Computed values

## Tl2Cd3PoTe3 [P2_1/m, No. 11]
HSE results
calculated lowest direct bandgap: 1.04 eV

## KSbO3 [Fd-3m, No. 227]
HSE results
calculated lowest direct bandgap: 3.50 eV
density: 4.83 g/cm^3
E_hull (compound itself excluded from the hull): 25 meV atom⁻¹

## ZnBe2Pt2S5 [I-4m2, No. 119]
HSEsol results
calculated lowest direct bandgap: 2.49 eV
density: 6.30 g/cm^3

## orthorhombic PbO
HSE results
calculated lowest direct bandgap: 3.16 eV
experiment: PbO (P4/nmm): smallest direct gap = 2.84 eV (300 K, optical absorption)

## YHfO2N [P212121]
HSE results
calculated lowest direct bandgap: 4.50 eV

## K2AuSb [Cmcm]
HSE results
calculated lowest direct bandgap: 1.58 eV
density: 4.76 g/cm^3
E_hull (compound itself excluded from the hull): -45 meV atom⁻¹

## TlSrTaO4 [Cmc2_1, No. 36]
HSE results
calculated lowest direct bandgap: 2.79 eV
density: 8.21 g/cm^3
E_hull (compound itself excluded from the hull): 60 meV atom⁻¹

## Rb2CrF6 [P-3m1, No. 164]
r2SCAN+U results
calculated lowest direct bandgap: 1.20 eV

## PbHgF4 [Pmc2_1, No. 26]
HSE results
calculated lowest direct bandgap: 3.61 eV

## NdZnPO [R-3m, No. 166]
GGA-PBE results
remark: 4f levels left out
calculated lowest direct bandgap: 1.21 eV

## PbThCl3F3 [P-6]
HSE results
calculated lowest direct bandgap: 5.56 eV
density: 5.78 g/cm^3
E_hull (compound itself excluded from the hull): 74 meV atom⁻¹

## Ra2AcTaO6 [Fm-3m]
HSE results
calculated lowest direct bandgap: 5.12 eV
density: 9.11 g/cm^3
E_hull (compound itself excluded from the hull): 14 meV atom⁻¹